| compound | space group | system | functional | remark | result | measured |
|---|---|---|---|---|---|---|
| zinc-blende WN | - | - | DFT-PBEsol | - | electronic density of states near the Fermi level (within about 0.2 eV) 0.920 states/eV per atom; average band velocity magnitude at EF 4.829 10⁵ m/s; energy relative to the P63mc phase 474.1 meV/atom | - |
| rhombohedral CaZnC2O6 | R-3, no. 148 | - | B3LYP | - | theoretical minimum direct energy gap 7.288 eV | - |
| wurtzite AlSb | - | - | DFT-PBEsol | - | vt (polycrystal) 2.578 km/s; Debye characteristic temperature from elastic data 277.3 K | AlSb (F-43m): transverse speed of sound 2.84 km/s, Debye temperature 292 K (referred to 0 K) |
| hexagonal InCuGa2O4 | P-6m2, no. 187 | - | DFT-PBE | - | ΔEf -1.35 eV per atom | - |
| BiCl3 | - | sheet, +1.6% uniaxial strain in its plane, at right angles to a shortest lattice vector | DFT-HSE06 | - | IP 8.53 eV | - |
| InSr2NbO6 | P4/mmm | - | SevenNet-0 (machine-learned potential) | - | V/N 14.3 Å^3/atom | InSr2NbO6 (P21/c): volume 13.35 Å³/atom (diffraction) |
| cubic PtAg3 | Pm-3m, no. 221 | +0.75% biaxial strain in the (001) plane | EAM (force field) | without LO-TO splitting | maximum zone-center phonon frequency (no LO-TO splitting) 192 cm⁻¹ | - |
| tetragonal ScTaO4 | P-4m2, no. 115 | on the lattice of YTaO4 | GW (G0W0 from PBE) | - | theoretical minimum direct energy gap 4.011 eV | - |
| orthorhombic Fe4Co5Pd | Cmmm, no. 65 | - | EAM (force field) | without LO-TO splitting | maximum zone-center phonon frequency (no LO-TO splitting) 318 cm⁻¹ | - |
| MnSb2F12 | - | sheet, +0.75% uniaxial strain in its plane, at right angles to a shortest lattice vector | DFT-PBEsol | - | electron affinity χ 6.17 eV | - |
| Chevrel phase Mo6InS8 | - | -2.25% biaxial strain in the (0001) plane, other dimensions held | DFT-PBEsol | - | strain energy per atom 9.864 meV/atom; average in-plane stress (σxx + σyy)/2 (tensile > 0) -4.217 GPa | - |
| monoclinic Sn2HfGeN4 | Cm, no. 8 | +2.25% uniaxial strain along [100] | DFT-PBE | - | electron effective mass m* 0.51 m0 | - |
| cubic Ba2TiRuO6 | Fm-3m, no. 225 | - | PBE+rVV10L | - | ΔEf -2.57 eV per atom | - |
| SiP | - | sheet, -2% biaxial strain in its plane | LAK | - | electron affinity χ 3.71 eV | - |
| orthorhombic Ba2CaTi3O9 | Amm2, no. 38 | +0.75% biaxial strain in the (001) plane | DFT-PBE | - | electron effective mass m* 0.85 m0 | - |
| orthorhombic Sr2CaPb3O9 | Cmmm, no. 65 | - | SevenNet-0 (machine-learned potential) | without LO-TO splitting | maximum zone-center phonon frequency (no LO-TO splitting) 635 cm⁻¹ | - |